First-principles data

Q: What does HSE give for Tl$_{31}$BiP$_{16}$O$_{56}$ (#1)?
A: The computed band gap is 1.64 eV.

Q: What does HSE give for Ba2HfO4 (I4/mmm)?
A: The computed band gap is 4.85 eV.

Q: What does r2SCAN+U give for CoRb$_{2}$Te$_{3}$O$_{12}$ (#12)?
A: The computed band gap is 2.07 eV.

Q: What does HSE give for Y$_{4}$Si$_{2}$O$_{7}$S$_{3}$ (#141)?
A: The computed band gap is 3.53 eV.
In experiments on it, the band gap is 3.6 eV (approximate).

Task: estimate the r2SCAN+rVV10 result for Bi$_{2}$AsS$_{2}$ (#12).
Answer: computed band gap 0.45 eV

Task: estimate the HSE result for SnBaSi5N8 (Cm).
Answer: computed band gap 4.60 eV

Task: estimate the HSE result for HgTa2S4 (R32).
Answer: computed band gap 0.00 eV

Task: estimate the HSE result for MgBe$_{2}$P$_{2}$O$_{8}$ (#146).
Answer: computed band gap 7.57 eV

Task: estimate the r2SCAN+rVV10 result for Zr$_{3}$Th$_{2}$Y$_{4}$O$_{14}$Br$_{2}$F$_{2}$ (#164).
Answer: computed band gap 2.31 eV

Q: What does r2SCAN+rVV10 give for InMg$_{2}$SbO$_{6}$ (#146)?
A: The computed band gap is 3.39 eV.

Task: estimate the HSE result for Tl$_{23}$CdP$_{12}$O$_{42}$ (#146).
Answer: computed band gap 1.72 eV

Task: estimate the HSE result for BaSc2Te4 (P2/m).
Answer: computed band gap 0.94 eV

Task: estimate the an optimally tuned hybrid with spin-orbit coupling result for AlSiTe (#166).
Answer: computed band gap 1.63 eV

Q: What does r²SCAN give for Al$_{17}$CoZr$_{36}$C$_{18}$ (#38)?
A: The computed band gap is 0.00 eV.

Task: estimate the r²SCAN result for KSr$_{4}$Al$_{3}$B$_{6}$O$_{18}$ (#148).
Answer: computed band gap 3.78 eV

Task: estimate the HSE result for NaSbTe$_{2}$ (#227).
Answer: computed band gap 1.35 eV
Experiment gives NaSbTe2 (alloy, Fm-3m) a band gap of 0.47 eV.

Q: What does GGA-PBEsol give for ZnCdCuTe$_{3}$ (#164)?
A: The computed band gap is 0.00 eV.

Q: What does r²SCAN give for AlMo$_{2}$Ti (#216)?
A: The computed band gap is 0.00 eV.

Task: estimate the HSE result for SrBaSiO$_{4}$ (#14).
Answer: computed band gap 6.57 eV

Task: estimate the r²SCAN result for ZnMgF$_{4}$ (#63).
Answer: computed band gap 5.49 eV

Task: estimate the r2SCAN+U result for MoLiO$_{2}$ (#59).
Answer: computed band gap 3.29 eV

Task: estimate the HSE result for defect chalcopyrite In$_{2}$ZnTe$_{4}$.
Answer: computed band gap 1.73 eV
In experiments on it, the band gap is 1.4 eV (indirect, photoconductivity).

Task: estimate the r²SCAN result for LuLi$_{2}$SiN$_{3}$ (#12).
Answer: computed band gap 3.03 eV

Q: What does r2SCAN+U give for Mn2WO6 (P42/mnm)?
A: The computed band gap is 1.42 eV.

Task: estimate the r²SCAN result for Ba3InO (Pm-3m).
Answer: computed band gap 0.00 eV

Q: What does HSE give for CaLiAs (#62)?
A: The computed band gap is 1.80 eV.

Q: What does r²SCAN give for Al?
A: The computed band gap is 0.00 eV.
As measured, it has a band gap of 0 eV (a metal, no gap).

Q: What does r2SCAN+rVV10 give for AlBiS$_{3}$ (#6)?
A: The computed band gap is 2.40 eV.

Task: estimate the DD-r2SCANH with spin-orbit coupling result for HfCu$_{2}$I$_{6}$ (#1).
Answer: computed band gap 2.85 eV

Q: What does HSE give for TaLa$_{3}$Se$_{3}$S$_{4}$ (#173)?
A: The computed band gap is 2.02 eV.

Task: estimate the HSE result for Al$_{15}$YN$_{16}$ (#111).
Answer: computed band gap 3.90 eV

Q: What does HSE give for Ta4V2Re4O29 (C2)?
A: The computed band gap is 2.83 eV.